{"compound": "NaCrSe2", "space_group": "R-3m", "system": "+4.5% shear deformation between [0001] and [1-100]", "method": "DFT (PBEsol)", "magnetization M [Bohr magnetons per atom]": 0.75, "lab value": "unstrained NaCrSe2 (R-3m): saturation moment per atom 0.75 μB (single crystal, in a saturating field, 2 K, SQUID magnetometry)"}
{"compound": "NiPt", "space_group": "R-3m", "method": "DFT (PBEsol)", "magnetization M [Bohr magnetons per atom]": 0.50, "lab value": "Ni0.5Pt0.5 (alloy, Fm-3m): saturation moment per atom 0.22 μB (average moment per atom)"}
{"compound": "Ti3ReS8", "space_group": "P-6m2", "method": "PBE+D3(BJ)", "magnetization M [Bohr magnetons per atom]": 0.01}
{"compound": "L10 PdMn", "space_group": "P4/mmm", "method": "DFT (PBEsol)", "remark": "not the ground state", "magnetization M [Bohr magnetons per atom]": 2.24}
{"compound": "K2TlCrF6", "space_group": "Fm-3m", "method": "r2SCAN meta-GGA", "magnetization M [Bohr magnetons per atom]": 0.30}
{"compound": "MnRhNiSn", "space_group": "F-43m", "system": "+1% equibiaxial strain in (111)", "method": "revPBE", "magnetization M [Bohr magnetons per atom]": 1.09, "lab value": "unstrained MnRhNiSn (L2_1 Heusler, Fm-3m): saturation moment per atom 1.01 μB"}
{"compound": "RhCo", "space_group": "P63/mmc", "method": "WC", "magnetization M [Bohr magnetons per atom]": 1.13}
{"compound": "HfCrO2", "space_group": "P321", "method": "DFT (PBEsol)", "magnetization M [Bohr magnetons per atom]": 0.54}
{"compound": "FeCo2NiB4", "space_group": "Amm2", "system": "uniaxial [001] strain of +1.2%", "method": "DFT (PBEsol)", "magnetization M [Bohr magnetons per atom]": 0.04}
{"compound": "TaFe4Ni5Al2", "space_group": "P4/mmm", "method": "DFT (PBE)", "magnetization M [Bohr magnetons per atom]": 0.69}
{"compound": "CdCoO2", "space_group": "Pbam", "method": "PBE+U", "magnetization M [Bohr magnetons per atom]": 0.00}
{"compound": "NiAlF5", "space_group": "C2/m", "system": "+1.6% equibiaxial strain in (001)", "method": "PBEsol+U", "magnetization M [Bohr magnetons per atom]": 0.00}
{"compound": "Ag5CoO4", "space_group": "Pmn21", "method": "r2SCAN meta-GGA", "magnetization M [Bohr magnetons per atom]": 0.00}
{"compound": "Fe2CoNi", "space_group": "P4/mmm", "method": "r2SCAN meta-GGA", "magnetization M [Bohr magnetons per atom]": 2.21}
{"compound": "alpha-Fe", "method": "DFT (PBE)", "magnetization M [Bohr magnetons per atom]": 2.23, "lab value": "saturation moment per atom 2.22 μB (bulk)"}
{"compound": "HfZrVN3", "space_group": "Imm2", "method": "TPSS", "magnetization M [Bohr magnetons per atom]": 0.25}